Calculated properties

Q: What does DFT-PBEsol give for AgLaNCl (space group R3m, #160) (under biaxial strain of +1% in the (0001) plane)?
A: The energy relative to the unstrained cell is 1.548 meV/atom and the mean in-plane stress, positive in tension is 1.340 GPa.

Task: estimate the DFT-PBEsol result for InAgO (space group F-43m, #216).
Answer: volume 16.4 Å³/atom

Task: estimate the DFT-PBE result for ordered Ga0.5Al0.5N (space group Cm, #8) (under biaxial strain of -1% in the (001) plane).
Answer: hole mass (harmonic mean over directions) 0.587 m_e, energy relative to the unstrained cell 2.629 meV/atom and mean in-plane stress, positive in tension -3.691 GPa

Q: What does MACE-MPA-0 (machine-learned potential) give for ZrP2 (space group Pnma, #62) (uniaxially strained by -1.5% along [010])?
A: The volume is 16.1 Å³/atom.
Experimentally, unstrained ZrP2 (Pnma) has a volume of 16.69 Å³/atom (diffraction).

Task: estimate the HSE06@PBE result for an isolated sheet of SnS2.
Answer: electron affinity 5.02 eV

Task: estimate the DFT-r2SCAN result for HfTaTi2O8 (space group Pmmm).
Answer: lattice constant a 3.076 Å, lattice constant b 6.628 Å, lattice constant c 6.703 Å, density 7.086 g/cm³, mean distance to the nearest neighbour 1.999 Å and shortest distance from Ti to its first shell of neighbours 1.976 Å

Q: What does GFN1-xTB (tight binding) give for AuC6 (space group P6/mmm, #191) (at 9 GPa) (remark: doubtful: it relaxed to a cell whose proportions differ from the given one's by over 8%)?
A: The density of states within about 0.2 eV of the Fermi level is 0.291 states/eV per atom.

Task: estimate the DFT-PBE result for AuCuSn2 (space group P-3m1, #164) (uniaxial ε_[0001] = -3.6%, ε⊥ = 0).
Answer: calculated band gap 0.00 eV

Task: estimate the rigid-ion Morse (force field) result for SnGeSi2O8 (space group Pmmm, #47).
Answer: bulk modulus 279 GPa

Q: What does optB88-vdW give for MgZn2O3 (space group Cc, #9)?
A: The electron effective mass is 0.25 m_e.

Task: estimate the DFT-PBEsol result for RhCo3 (space group P-6m2, #187).
Answer: density of states within about 0.4 eV of the Fermi level 1.144 states/eV per atom and largest spin moment on one atom 1.616 μB

Q: What does DFT (LDA) give for In2GaAlSbAs3 (space group Cm, #8) (uniaxially strained by -3% along [100])?
A: The energy relative to the unstrained cell is 7.373 meV/atom and the uniaxial stress, positive in tension is -2.906 GPa.